DFT results

Crystal & Symmetry & System & lab value & Functional & Volume [Å³ per atom] \\
\hline
TiB & Pnma & - & volume 10.67 Å³/atom (diffraction) & PET-MAD-S 1.6 (machine-learned potential) & 10.6 \\
CaRhSiN & No. 129 & - & - & DFT (r2SCAN) & 15.6 \\
Ca6Sn2O & P-3m1 & - & - & SOGGA & 25.6 \\
V$_{10}$PtRh & No. 47 & 1/1 SL & - & PET-OMat-S (machine-learned potential) & 13.5 \\
MgHgCd$_2$Se$_4$ & No. 82 & 1/1 SL & - & DFT-PBEsol & 27.9 \\
TaVSi$_4$ & No. 123 & 1/1 SL & - & rMS-RPBEl & 13.7 \\
NbFeCo$_4$ & No. 216 & - & - & DFT-PBEsol & 11.6 \\
hcp Nb & P63/mmc & - & Nb (Im-3m): volume 18.56 Å³/atom (diffraction) & r2SCAN+rVV10 & 18.4 \\